DFT results

crystal; space group; case; method; remark; calculated energy band gap [eV]; experimental value
rhombohedral In5P2As3; R3m; -; HLE16; -; 0.40; In5P2As3 (alloy, F-43m): band gap 0.79 eV (film, 77 K, photoluminescence)
orthorhombic SnGe5Si2; Pmm2; -; HISS; -; 0.84; -
monoclinic LaIn2BiS4; P2/m; -; B3PW91; -; 1.26; -
triclinic V2Au; P-1; -; r2SCAN+D3(BJ)-ATM+SOC; -; 0.00; -
rhombohedral Cu3Sn2Pb; R32; on the lattice of Ir3Sn2Pb; HSE12; -; 0.00; -
Al2PSb; R3m; at 2 GPa; revM06; -; 2.29; -
tetragonal SrCuF4; I4/mcm; -; HSEsol; -; 5.13; -
HfTi3O8; P2/m; -; DFT-PBEsol; -; 2.02; -
cubic ruthenium ditelluride; Pa-3; -; EV93; -; 0.24; band gap 0.39 eV (single crystal, optical absorption)
S; P3221; +1.5% uniaxial strain along [0001]; DSH; -; 3.94; unstrained S (orthorhombic, Fddd): band gap 2.6 eV
orthorhombic SrO3; Aea2; on the lattice of CaO3; DFT-HSE06; -; 4.61; -
Ti3C; R-3c; on the lattice of Ti3O; DFT-HSE06; -; 0.00; -
RbAu3S2; P-3m1; on the lattice of RbAu3Se2; DFT-PBEsol; -; 1.48; -
tetragonal CuAgAl2O4; I-4; -; DFT-HSE06; -; 1.57; -
tetragonal Cs2SeI4; I4/mmm; +3% biaxial strain in the (001) plane, other dimensions held; DFT-HSE06; -; 2.40; -
tetragonal In2AlP2As; I-4m2; +1.6% biaxial strain in the (001) plane; M06-SX; -; 1.77; -
CoSb2-type iridium pernitride; -; +0.75% uniaxial strain along [100]; DFT-HSE06; -; 1.19; -
tetragonal Ga2CS; P-4m2; on the lattice of Al2CS; PBE0; -; 1.70; -
orthorhombic SrAu2CuGe; Imm2; on the lattice of SrAu2AgGe; r2SCAN+SOC; -; 0.00; -
rhombohedral Na2TlPBr6; R-3; -; DFT-HSE06; -; 2.62; -
Cd6ZnS7; R3m; -; DFT-HSE06; -; 2.16; -
orthorhombic InGaS2; Pmn21; -2.4% uniaxial strain along [010], other dimensions held; DFT-PBEsol; doubtful: it relaxed to a cell whose proportions differ from the given one's by over 8%; 1.40; -
tetragonal InGaAl2Sb4; P-4m2; at 1 GPa; DFT (LDA); -; 0.40; -
trigonal MgZn5S4Se2; P3m1; on the lattice of CdZn5S4Se2; DFT-r2SCAN; -; 2.14; -